Computed values

AM05+SOC gives rutile SnO2 [P42/mnm] (-2% biaxial strain in the (001) plane) an atomic volume of 11.9 Å³ per atom. As measured, unstrained SnO2 (P42/mnm) has a volume of 11.92 Å³/atom (diffraction).